We ran LDA on Mn3Te4Zn [P-43m, #215] (on the lattice of ZnCd3Te4) and found that its magnetic moment is 1.85 Bohr magnetons per atom.
When hafnium germanate [C2/m, #12] is calculated with PBEsol, the effective mass of electrons is 0.48 m_0.
We ran PET-OMat-S (machine-learned potential) on C2GeSn [R3m, #160] (+0.8% uniaxial strain along [0001]) and found that its energy relative to the unstrained structure is 0.800 meV/atom and its uniaxial tensile stress (negative in compression) is 2.182 GPa.
We ran r²SCAN+rVV10 on GeSiSn2 [P-4m2, #115] (remark: without LO-TO splitting) and found that its maximum zone-center phonon frequency (no LO-TO splitting) is 347 cm^-1.
We ran PW91 on Li2NbO6Sb [R3, #146] (remark: doubtful) and found that its effective mass of electrons is 0.84 m_0.
When Ga5AlN6 [Cm] is calculated with SevenNet-l3i5 (machine-learned potential), the heat of formation is -0.66 eV per atom.
When Ga2SSe [P-6m2, #187] (-2.4% uniaxial strain along [11-20]) is calculated with PET-MAD-S 1.6+D3(BJ) (machine-learned potential), the energy relative to the unstrained structure is 4.464 meV/atom and the uniaxial tensile stress (negative in compression) is -2.637 GPa.
When orthorhombic CoMnSi [Pnma, #62] is calculated with PBE, the mean atomic volume is 11.9 Å³ per atom. As measured, it has a volume of 12.27 Å³/atom (diffraction).